Calculated properties

In5AlN6 (space group Pmm2, No. 25) / MACE-MPA-0 (machine-learned potential) / formation energy: -0.2 eV/atom
ordered Sc0.25Ga0.25Al0.5N (space group Pm, No. 6), ε_biax = -0.8% in the (001) plane / mBJ / computed band gap: 4.3 eV
ZrGeSi4N8 (space group Pm, No. 6) / GFN1-xTB (tight binding) / volume: 12 Å³/atom
Sc2Ge2Te5 (space group P-3m1, No. 164), +2.25% shear, axes [1-100] and [0001] / rev-vdW-DF2 / energy relative to the unstrained cell: 0.784 meV/atom / shear stress: 0.371 GPa
LiHS (space group Pmc21) / DFT-PBE / formation energy: -0.8 eV/atom; vs measured: LiHS (phase not stated): formation enthalpy = -60.1 kcal/mol (298 K)
ordered ScIn0.5Ga0.5O3 (space group R3, No. 146) / vdW-DF-cx / volume: 12 Å³/atom
ordered Ta0.75Nb0.25C (space group Pmm2, No. 25), under uniaxial strain of +1.5% in the [001] direction, other dimensions fixed / DFT-PBE / density of states within about 0.2 eV of the Fermi level: 0.864 states/eV per atom / energy relative to the unstrained cell: 3.957 meV/atom / uniaxial stress, positive in tension: 7.275 GPa
In2AlAs2Sb (space group Imm2, No. 44), uniaxially strained by -1% along [001] / DFT (LDA) / energy relative to the unstrained cell: 0.434 meV/atom / uniaxial stress, positive in tension: -0.493 GPa
ordered In0.25Ga0.25Al0.5N (space group Cm, No. 8) / HSE06@PBE / computed smallest direct gap: 2.728 eV
1T-HfSe2, ε_biax = -3% in the (0001) plane / PBE+D3(BJ) / energy relative to the unstrained cell: 20.19 meV/atom / mean in-plane stress, positive in tension: -4.337 GPa
ordered Mg0.5Zn0.5O (space group P3m1, No. 156), ε_biax = +1% in the (0001) plane / rigid-ion Morse (force field) / lowest optical phonon at the zone centre (negative if imaginary): 144.5 cm⁻¹
CrVHfN3 (space group I4mm, No. 107) / MACE-MPA-0 (machine-learned potential) / formation energy: -1.1 eV/atom
MnSn3Te4 (space group Pm-3m, No. 221) / DFT-PBE / volume: 31 Å³/atom
TaIrCoAl (space group P4mm, No. 99) / DFT-PBE / volume: 14 Å³/atom
Fe2IrGa (space group Fm-3m, No. 225) / DFT-PBEsol / formation energy: 0.0 eV/atom
FeVO4 (space group Cmcm, No. 63) / DFT-r2SCAN (remark: not the ground state) / volume: 12 Å³/atom; vs measured: volume = 11.86 Å³/atom (diffraction)
cubic perovskite SrHfO3, P = 3 GPa / BLYP / computed smallest direct gap: 4.135 eV; vs measured: SrHfO3 (Pnma): band gap = 6.1 eV (film, spectroscopic ellipsometry)
ZrPtSe4 (space group P2/m) / SevenNet-0+D3(BJ) (machine-learned potential) (remark: without LO-TO splitting) / highest zone-center phonon frequency: 206 cm-1
GeBi2I2 (space group R-3m, No. 166), ε_biax = +2.4% in the (0001) plane / PBE+D3(BJ) / energy relative to the unstrained cell: 7.494 meV/atom / mean in-plane stress, positive in tension: 1.492 GPa
Co (space group Fm-3m, No. 225) / DFT-PBEsol / elastic constant C12: 191.7 GPa / elastic constant C44: 165.8 GPa / largest spin moment on one atom: 1.707 μB / Poisson's ratio (Hill average): 0.288 / longitudinal speed of sound in a polycrystal: 6.496 km/s / transverse speed of sound in a polycrystal: 3.543 km/s; vs measured: C12 = 160 GPa (298 K), C44 = 92 GPa (298 K), Poisson's ratio = 0.337 (β (fcc), 298 K); Co (P63/mmc): longitudinal speed of sound = 5.73 km/s (298 K), transverse speed of sound = 3.1 km/s (293 K); Co (cubic close-packed (fcc), nanocrystalline, Fm-3m): ordered moment = 1.8 μB (film, 21.6 nm, for Co, 300 K, SQUID magnetometry)
ordered Ba0.5Sr0.5HfPd2Bi2 (space group R3m, No. 160) / PET-OMat-S (machine-learned potential) / lowest optical phonon at the zone centre (negative if imaginary): 25.84 cm⁻¹
RuNiGe2 (space group P2_1, No. 4) / PET-OMat-S (machine-learned potential) (remark: without LO-TO splitting) / highest zone-center phonon frequency: 279 cm-1
ordered Tl3Si0.5Ge0.5F7 (space group Cmmm, No. 65), ε_biax = -1.2% in the (100) plane / DFT-PBEsol (remark: doubtful) / mean electron effective mass: 0.48 m_e
ordered NaCl0.6Br0.4 (space group Immm, No. 71) / DFT-PBE (remark: doubtful) / hole mass (harmonic mean over directions): 1.372 m_e